DFT results

r²SCAN+D3(BJ) predicts that FeB-type zirconium monogermanide has a volume per atom of 18.5 Å^3/atom.
r²SCAN gives trigonal intermetallic Ag₃ZnAl₆ (P3̄m1) a volume per atom of 16.2 Å^3/atom.
rVV10 gives orthorhombic ordered MoS₀.₅Se₁.₅ (Pmc2₁) a volume per atom of 20.7 Å^3/atom.
r²SCAN gives triclinic Ga₂ZnMg₃P₂N₈ (P1) a volume per atom of 10.9 Å^3/atom.
PBEsol predicts that triclinic intermetallic CoAl₆ (P1̄) has a volume per atom of 15.1 Å^3/atom.
PBEsol gives orthorhombic NbSiC₂ (Pmn2₁) a volume per atom of 12.0 Å^3/atom.
r²SCAN gives orthorhombic bismuth tin oxide Bi₂SnO₅ (Cmc2₁) a volume per atom of 15.9 Å^3/atom.
PBEsol gives monoclinic intermetallic Pt₃Cu₂ (C2/m) a volume per atom of 13.8 Å^3/atom.
PBEsol predicts that cubic potassium tungsten sulfide K₃WS₄ (I4̄3m) has a volume per atom of 27.6 Å^3/atom.
r²SCAN+rVV10 predicts that Mo2Br7Cl (Cm) has a volume per atom of 26.7 Å^3/atom.
HSE06 predicts that tetragonal SnHf₂GeO₈ (I4̄m2) has a volume per atom of 12.2 Å^3/atom.
PET-MAD-S 1.6 (machine-learned potential) predicts that monoclinic SnCu₄Be₂GeS₈ (C2) has a volume per atom of 17.8 Å^3/atom.
r²SCAN predicts that tetragonal intermetallic Rh₅Pt₂ (I4/mmm) has a volume per atom of 14.2 Å^3/atom.
PBEsol gives trigonal intermetallic FeMnCo₂Ni₈ (P3̄1m) a volume per atom of 10.6 Å^3/atom.
r²SCAN gives Sr2IrGaO6 (C2/m) a volume per atom of 12.0 Å^3/atom.
MACE-MPA-0 (machine-learned potential) gives monoclinic ordered Zr₀.₄Ti₀.₆O (C2/m) a volume per atom of 12.2 Å^3/atom.
PBEsol gives tetragonal intermetallic Sc₄Pd₅Ag (P4/mmm) a volume per atom of 17.0 Å^3/atom.
r²SCAN+D3(BJ)-ATM gives ilmenite-type ZnSnO3 (R-3) a volume per atom of 11.3 Å^3/atom.
r²SCAN predicts that monoclinic cadmium pyroniobate (C2/m) has a volume per atom of 15.5 Å^3/atom. In experiments on Cd2Nb2O7 (Fd-3m), the volume is 12.67 Å³/atom (diffraction).
r²SCAN predicts that CdV2O6 (Amm2) has a volume per atom of 17.2 Å^3/atom. When CdV2O6 (C2/m) is measured, the volume is 12.01 Å³/atom (diffraction).
r²SCAN predicts that Rb2Hg4ScAlTe8 (P222) has a volume per atom of 39.1 Å^3/atom.
PET-OMAD-S (machine-learned potential) predicts that tetragonal intermetallic AgAl (P4/nmm) has a volume per atom of 16.3 Å^3/atom. As measured, AgAl (R-3m) has a volume of 17.18 Å³/atom (diffraction).
PET-OMat-S (machine-learned potential) gives orthorhombic intermetallic TiVRu₄Ni₂ (Cmmm) a volume per atom of 13.1 Å^3/atom.
HSE06 gives tetragonal intermetallic Fe₅Ir₄ (I4/mmm) (remark: not the ground state) a volume per atom of 13.5 Å^3/atom.